Computed values

| Compound | Space group | Case | Theory | Remark | Result | measured |
|---|---|---|---|---|---|---|
| calcium lead niobium sulfide (Ca3Pb3Nb4S16) | C2/m | - | PET-OMAD-S (machine-learned potential) | - | frequency of the lowest Γ-point optical mode (negative values denote imaginary frequencies) -68.21 cm^-1 | - |
| La2Ti2O5S | P4/mmm | - | MACE-MPA-0 (machine-learned potential) | - | frequency of the lowest Γ-point optical mode (negative values denote imaginary frequencies) -116.0 cm^-1 | - |
| titanium niobium silicide (TiNb2Si6) | C222 | - | DFT-LDA | - | frequency of the lowest Γ-point optical mode (negative values denote imaginary frequencies) 132.8 cm^-1 | - |
| SnO | - | sheet | GGA-PBEsol | - | frequency of the lowest Γ-point optical mode (negative values denote imaginary frequencies) 96.09 cm^-1 | - |
| YBiSc8Ga2N12 | C2/m | - | PET-OMat-S (machine-learned potential) | - | frequency of the lowest Γ-point optical mode (negative values denote imaginary frequencies) -190.4 cm^-1 | - |
| BaLaGaO4 | I4mm | - | MACE-MPA-0+D3(BJ) (machine-learned potential) | - | frequency of the lowest Γ-point optical mode (negative values denote imaginary frequencies) 68.61 cm^-1 | - |
| In2AlAsSb2 | P3m1 | +3% (0001) biaxial strain, out-of-plane dimension fixed | PET-OMat-S (machine-learned potential) | - | frequency of the lowest Γ-point optical mode (negative values denote imaginary frequencies) 36.24 cm^-1 | - |
| β-Si3N4 | P63/m | +3.6% uniaxial strain along [1-100] | GGA-PBE | - | frequency of the lowest Γ-point optical mode (negative values denote imaginary frequencies) 177.2 cm^-1; mean high-frequency relative permittivity 4.316; zero-frequency electronic refractive index (directional average) 2.078 | unstrained Si3N4 (P63/m): electronic permittivity 4; unstrained Si3N4 (β, P63/m): refractive index 2.05 (at 589 nm, least principal value) |
| Hf-Au compound Hf2Au | I4/mmm | - | PET-OMat-S (machine-learned potential) | - | frequency of the lowest Γ-point optical mode (negative values denote imaginary frequencies) 71.02 cm^-1 | - |
| cubic BaZrO3 | - | +2% (111) biaxial strain, out-of-plane dimension fixed | GGA-PBE | - | frequency of the lowest Γ-point optical mode (negative values denote imaginary frequencies) 56.53 cm^-1; mean high-frequency relative permittivity 4.883; zero-frequency electronic refractive index (directional average) 2.210; refractive index difference n_e − n_o -0.015 | unstrained BaZrO3 (Pm-3m): electronic permittivity 4 |
| anatase (TiO2) | - | [100]–[001] shear strain: +4.5% | PET-OMat-S (machine-learned potential) | - | frequency of the lowest Γ-point optical mode (negative values denote imaginary frequencies) 101.0 cm^-1 | - |
| wurtzite CuCl | P6_3mc | +1% axial strain in the [1-100] direction | PET-OMat-S+D3(BJ) (machine-learned potential) | - | frequency of the lowest Γ-point optical mode (negative values denote imaginary frequencies) 26.62 cm^-1 | - |
| thallium indium phosphide (TlIn2P3) | P3m1 | - | PBE+D3(BJ) | - | frequency of the lowest Γ-point optical mode (negative values denote imaginary frequencies) 34.18 cm^-1 | - |
| Ge3C | P3m1 | - | GFN1-xTB (tight binding) | - | frequency of the lowest Γ-point optical mode (negative values denote imaginary frequencies) 42.44 cm^-1 | - |
| ordered Hf0.5Zr0.5B | P4/mmm | - | GGA-PBE | - | frequency of the lowest Γ-point optical mode (negative values denote imaginary frequencies) 137.8 cm^-1 | - |
| hcp Hf | P6_3/mmc | - | GGA-PBE | - | frequency of the lowest Γ-point optical mode (negative values denote imaginary frequencies) 81.74 cm^-1 | - |
| ordered Ga0.5Al0.5P0.75As0.25 | Pm | +3.6% (100) biaxial strain | GGA-PBEsol | - | frequency of the lowest Γ-point optical mode (negative values denote imaginary frequencies) 77.01 cm^-1 | - |
| gallium aluminum arsenide (Ga5AlAs6) | R3 | - | GGA-PBE | - | frequency of the lowest Γ-point optical mode (negative values denote imaginary frequencies) 57.80 cm^-1 | - |
| ordered Si0.5Sn0.5 | P6_3mc | - | r²SCAN | - | frequency of the lowest Γ-point optical mode (negative values denote imaginary frequencies) 52.71 cm^-1 | - |
| PbZnSeTe | Pmm2 | - | DFT-LDA | - | frequency of the lowest Γ-point optical mode (negative values denote imaginary frequencies) -77.39 cm^-1 | - |
| antiperovskite Co3AlC | - | - | GGA-PBEsol | - | frequency of the lowest Γ-point optical mode (negative values denote imaginary frequencies) 186.2 cm^-1 | - |
| GaTaCl8 | P2 | - | PET-OMat-S+D3(BJ) (machine-learned potential) | - | frequency of the lowest Γ-point optical mode (negative values denote imaginary frequencies) 48.71 cm^-1 | - |
| InGaSSe | P-3m1 | +2.4% biaxial strain in the (0001) plane | PET-MAD-S 1.6+D3(BJ) (machine-learned potential) | - | frequency of the lowest Γ-point optical mode (negative values denote imaginary frequencies) 21.66 cm^-1 | - |
| ordered Mg0.5Zn0.5O | Pmn2_1 | -1% axial strain in the [010] direction | GGA-PBE | - | frequency of the lowest Γ-point optical mode (negative values denote imaginary frequencies) 112.2 cm^-1 | - |
| TiSiO4 | F-43m | - | GGA-PBEsol | - | frequency of the lowest Γ-point optical mode (negative values denote imaginary frequencies) 18.73 cm^-1; mean high-frequency relative permittivity 2.597 | - |
| Cd6ZnSeTe6 | Cm | - | Stillinger-Weber (force field) | - | frequency of the lowest Γ-point optical mode (negative values denote imaginary frequencies) 47.79 cm^-1 | - |
| SnSi2Ge3 | P3m1 | -1% axial strain in the [0001] direction | DFT-LDA | - | frequency of the lowest Γ-point optical mode (negative values denote imaginary frequencies) 48.13 cm^-1 | - |
| LiBiSe3 | R-3c | - | MACE-MPA-0 (machine-learned potential) | doubtful: it relaxed to a cell whose proportions differ from the given one's by over 8% | frequency of the lowest Γ-point optical mode (negative values denote imaginary frequencies) -69.99 cm^-1 | - |
| tetrataenite (FeNi) | - | - | AM05 | - | frequency of the lowest Γ-point optical mode (negative values denote imaginary frequencies) 227.9 cm^-1 | - |
| chalcopyrite CuGaSe2 | - | +3% (001) biaxial strain | GGA-PBE | - | frequency of the lowest Γ-point optical mode (negative values denote imaginary frequencies) 60.70 cm^-1 | - |
| TiPtS2Se2 | P2/m | - | rev-vdW-DF2 | - | frequency of the lowest Γ-point optical mode (negative values denote imaginary frequencies) -195.5 cm^-1 | - |
| ordered AlP0.5As0.5 | P2_13 | - | PET-OMAD-S (machine-learned potential) | - | frequency of the lowest Γ-point optical mode (negative values denote imaginary frequencies) 84.44 cm^-1 | - |